## FeMoSi2 in P2_1, (001) slab, film thickness 14.0 Å
PBE results
remark: doubtful
work function φ: 3.60 eV

## ZrN in Immm
rev-vdW-DF2 results
DOS near EF (about ±0.4 eV): 0.330 states/eV per atom

## Co2NiSi6 in I4/mmm, (100) slab, film thickness 3.8 Å
PBE results
remark: doubtful: it includes the strain energy of another functional's geometry
specific surface energy: 1.52 J/m^2

## TiV3O8 in Cmmm, Cl_O (site 1 of 3), 1 out of 16
LDA results
remark: doubtful: it includes the strain energy of another functional's geometry
substitution energy E_sub: 3.20 eV

## ordered Cd0.8Zn0.2Te in Imm2
bond-order (force field) results
average volume per atom: 32.6 Å3/atom

## Cd3SSe2 in P-3m1, Ga_Cd (next to 6 Se), 1 out of 12
PBE+D3(BJ) results
substitution energy E_sub: -0.07 eV

## NaLiNb2O6 in R3, Mg substituting for Li, 1 in 4
LAK results
remark: doubtful
net spin magnetic moment per cell: 0.407 μB
largest atomic spin magnetic moment: 0.134 μB

## Ag, (0001) film, about 10 Å thick, with Al for the outermost Ag
RPBE+D3+SOC results
theoretical band gap: 0.00 eV

## InGa5Se6 in Cm, 2D sheet, 2 ML
HSE06@PBE results
remark: doubtful
electron affinity χ: 3.68 eV

## Sb4AsTe4Br in Cm, sheet, 2 layers
vdW-DF-cx results
remark: doubtful
ionisation energy: 5.17 eV

## YAlSi in Cmcm
MACE-MPA-0 (machine-learned potential) results
average volume per atom: 19.6 Å3/atom
measured: volume = 19.57 Å³/atom (diffraction)

## double perovskite Sr2CoReO6, (100) slab, film thickness 8.4 Å
MACE-MPA-0 (machine-learned potential) results
remark: not the ground state
specific surface energy: 0.93 J/m^2

## willemite-II Si3N4 in I-43d, Bi substituting for Si, 1 in 12
r²SCAN results
a: 6.576 Å
average nearest-neighbor distance at the 4-coordinate dopant site: 2.165 Å
relative change in mean atomic volume: 6.398 %

## W, thin film exposing the (111) face, t ≈ 7 Å, outermost W atoms replaced with Fe
PBE results
average distance from each atom to its closest neighbor: 2.552 Å
out-of-plane distance between the outermost atoms: 5.720 Å
distance from a substituted site to the nearest host atom in the film: 2.433 Å

## Ta2W in P4/mmm, neutral W-on-Ta antisite (next to 8 Ta), 24-atom cell
r²SCAN results
DOS near EF (about ±0.4 eV): 0.842 states/eV per atom

## ordered Ge0.25Si0.75 in Cmcm, (110) slab, H-terminated 6.3 Å slab
PBE results
electron affinity χ: 3.43 eV